DFT results

1. hexagonal molybdenum phosphide, uniaxial strain ε = +1.6% along [0001]: DFT-r2SCAN volume 15 A^3/atom [experiment: unstrained MoP (P-6m2): volume 14.35 Å³/atom (diffraction)]
2. PdNi3Ag2Sn2 (Pm): revPBE volume 16 A^3/atom
3. trigonal TaW3N4 (P-3m1): DFT-PBE volume 10 A^3/atom
4. monoclinic WTi3O8 (C2/m): DFT-PBEsol (remark: doubtful) volume 11 A^3/atom